ordered CsCd0.5Zn0.5AuTe2 (space group #21)
functional: r2SCANh
atomic volume: 36.5 Å³ per atom

ZrNbC2 (space group P4/mmm)
functional: r2SCAN
atomic volume: 12.1 Å³ per atom

Na8CaPd (space group Cmcm)
functional: r2SCAN
atomic volume: 34.6 Å³ per atom

Ta9Os8AuSn3Sb6 (space group #157)
functional: r2SCAN
atomic volume: 20.0 Å³ per atom

ordered Sc3Os3Ge1.5Si0.5B (space group #174)
functional: r2SCAN
atomic volume: 14.7 Å³ per atom

Dy3Au3Sb4 (space group #220)
functional: r2SCAN
atomic volume: 24.1 Å³ per atom

WC-type VN (space group P-6m2)
functional: r2SCAN
atomic volume: 8.5 Å³ per atom
lab value: VN (Fm-3m): volume 8.77 Å³/atom (diffraction)

BaLa2GeTe2 (space group #164)
functional: HSE06
atomic volume: 35.9 Å³ per atom

RhIr2 (space group #71)
functional: HSE06
atomic volume: 13.8 Å³ per atom

Ni2Si3 (space group #194)
functional: r2SCAN
atomic volume: 12.8 Å³ per atom

MgPa2O6 (space group P-3m1)
functional: HSE06
atomic volume: 12.4 Å³ per atom

RbNbO3 (space group P4mm)
functional: r2SCAN
atomic volume: 16.2 Å³ per atom
lab value: RbNbO3 (P-1): volume 17.27 Å³/atom (diffraction)

ScInO3 (space group #148)
functional: r2SCAN
atomic volume: 12.2 Å³ per atom

Re2AgB3 (space group #164)
functional: r2SCAN+rVV10
atomic volume: 10.9 Å³ per atom

NiSiO4 (space group P-3m1)
functional: r2SCAN+U
atomic volume: 12.5 Å³ per atom

AgFePtO4 (space group #10)
functional: r2SCAN+U
atomic volume: 14.3 Å³ per atom

La4InS3 (space group #221)
functional: r2SCAN
atomic volume: 28.1 Å³ per atom

LaAuO2 (space group R-3m)
functional: r2SCANh
atomic volume: 19.3 Å³ per atom

Ag2Cr3Hf4Si3O24 (space group #1)
functional: r2SCAN
atomic volume: 15.5 Å³ per atom

tetragonal silicon disulfide (space group #122)
functional: r2SCAN
atomic volume: 22.4 Å³ per atom
lab value: volume 21.34 Å³/atom (diffraction)

Ba2SnSbO6 (space group P4/mmm)
functional: r2SCAN+rVV10
atomic volume: 14.5 Å³ per atom

ScSiSe3 (space group #148)
functional: r2SCAN+rVV10
atomic volume: 24.3 Å³ per atom

Ga3S4 (space group #164)
functional: r2SCAN
atomic volume: 21.3 Å³ per atom

Li12Mg4Pd5Ge5Te3 (space group #160)
functional: r2SCAN+rVV10
atomic volume: 16.9 Å³ per atom